First-principles data

When MnOs in P-6m2 is calculated with r2SCAN meta-GGA, the incompressibility is 211 GPa.
When montroydite (HgO) is calculated with HSE06 hybrid DFT, the calculated energy band gap is 2.53 eV. In experiments on HgO (Pnma), the band gap is 2.2 eV (at an unstated temperature).
When hexagonal Ta<sub>2</sub>Fe<sub>3</sub>Ge (tantalum iron germanide) in P6<sub>3</sub>/mmc (double counting: fixed, kelvin: 600) is calculated with r2SCAN+DMFT at 600 K with a fixed double counting, paramagnetic, the band gap of the paramagnetic state from DMFT is 0.0 eV.
We ran HSE06 hybrid DFT on hexagonal Cs<sub>2</sub>SnGe<sub>3</sub>O<sub>9</sub> in P6<sub>3</sub>/m and found that its formation energy per atom is -1.80 eV atom⁻¹.
When the (331) orthorhombic SnGeO<sub>4</sub> surface in Cmmm is calculated with r2SCAN meta-GGA, the surface energy per unit area is 1.40 J/m².
We ran the RPA on formation and cohesion (on r2SCAN's orbitals) on BiSb2Te4 in R-3m and found that its cohesive energy E<sub>coh</sub> from ACFDT-RPA is 2.47 eV atom⁻¹ and its E<sub>f</sub> (RPA) is -0.063 eV atom⁻¹.
When orthorhombic CaFeO(AsO<sub>4</sub>) in P2<sub>1</sub>2<sub>1</sub>2<sub>1</sub> is calculated with r2SCAN+U, the G is 47 GPa and the elastic modulus (E) is 119 GPa.
When HgPt3O6 in Cmmm is calculated with r2SCAN meta-GGA, the V/N is 11.9 Å3/atom.